Computed values

formula  space group  case  functional  remark  result  experiment
cubic Ca₂ScNbO₆  Fm3̄m  -  AK13  -  mean electronic relative permittivity 4.452; long-wavelength refractive index (mean over directions) 2.110; birefringence (extraordinary less ordinary index) 0.000  -
half-Heusler HfIrSb  F-43m  -  HSE06 hybrid DFT  -  volume 20.7 Å³ per atom  -
orthorhombic ordered Cs₂AgP₀.₅As₀.₅  Amm2  -  r2SCAN+D4  doubtful  mean electron effective mass 0.40 electron masses  -
tetragonal aluminum arsenide (AlAs)  P4₂/mnm  -  DFT-LDA  -  formation energy -0.40 eV per atom  AlAs (F-43m): formation enthalpy = -28 kcal/mol
tetragonal Fe₆ZnGe  P4/mmm  +0.8% biaxial strain in the (001) plane  AM05  -  net magnetic moment 1.76 μB per atom  -
SnGe3O4  P1  +1.5% biaxial strain in the (001) plane  rVV10  -  volume 17.8 Å³ per atom  -
tetragonal ordered Mg₀.₂₅Cd₀.₂₅Hg₀.₅Te  P4̄2m  -  HSE06 hybrid DFT  -  calculated band gap 1.05 eV  -
rhombohedral Al₂ZrN₂  R3̄m  -  DFT-LDA  -  density of states within about 0.2 eV of the Fermi level 0.213 states/eV per atom  -
trigonal PtPbPO₆  P312  -  optB88-vdW  -  density of states within about 0.2 eV of the Fermi level 0.741 states/eV per atom  -
tetragonal GaBAs₂  P4̄m2  at 6 GPa  DFT (PBEsol)  without LO-TO splitting  highest zone-center phonon frequency 639 cm⁻¹  -
tetragonal V₂Ir₃In  P4/mmm  -  DFT-LDA  -  density of states within about 0.4 eV of the Fermi level 0.893 states/eV per atom  -
cubic MnGa₁₂  Im3̄  -  DFT (PBEsol)  -  lowest optical phonon at the zone centre (negative if imaginary) 82.92 cm⁻¹  -
trigonal Ga₃P₂N  P3m1  -  HSE06 hybrid DFT  -  calculated band gap 0.00 eV  -
trigonal CaZn₂P₂  P3̄m1  -  DFT-LDA  -  volume 17.9 Å³ per atom  volume = 19.31 Å³/atom (diffraction)
tetragonal TaVSi₂As₂  P4mm  -  MS2  -  density of states within about 0.2 eV of the Fermi level 0.241 states/eV per atom  -
BiTe2  C2/m  -  DFT-LDA  -  formation energy -0.10 eV per atom  -
tetragonal ordered Ga₀.₅Al₀.₅N  P4̄m2  +1.6% biaxial strain in the (001) plane, other dimensions held  HSE06 hybrid DFT  -  calculated band gap 3.87 eV  -
monoclinic Mg₃AsClI₂  Pm  -  DFT-LDA  -  volume 31.0 Å³ per atom  -
triclinic As₂OSeS  P1  -2.4% biaxial strain in the (010) plane, other dimensions held  HSE06+D3(BJ)  -  lowest optical phonon at the zone centre (negative if imaginary) 55.16 cm⁻¹  -
orthorhombic MoTi₃Si₄  Pmm2  -  DFT-LDA  doubtful: it includes the strain energy of another functional's geometry  formation energy -0.51 eV per atom  -
monoclinic Mg₂ZnCd₃Se₂Te₄  C2  -  PET-OMat-S (machine-learned potential)  -  bulk modulus 38 GPa  -
cubic ordered Mg₀.₂₅Zn₀.₇₅Te  P4̄3m  -  DFT-LDA  doubtful: it includes the strain energy of another functional's geometry  formation energy -0.50 eV per atom  -
Hf2Se4Br3Cl  P1  -  HSE06+D3(BJ)  -  hole mass (harmonic mean over directions) 1.470 m_e; highest zone-centre vibration of the computed cell 329.3 cm⁻¹; energy of mixing from HfSe2Cl2 and HfSe2Br2 in the P-1 structure 2.682 meV/atom  -
tetragonal V₈Au  I4/mmm  -2% biaxial strain in the (001) plane  HSE06 hybrid DFT  -  calculated band gap 0.00 eV  -